Computed values

With PBE+U, we obtain for FeGeO3 clinopyroxene (C2/c) an a-axis length of 9.924 angstrom, a b-axis lattice constant of 9.305 angstrom, a c of 5.281 angstrom and a lattice parameter β (conventional cell) of 101.9 degrees. Experiment gives it a = 9.787, b = 9.132, c = 5.195 Å (powder, X-ray diffraction, on the paper's own axes).
With GGA-PBE, we obtain for YAlO3 (R-3c) a calculated lowest direct bandgap of 5.096 eV.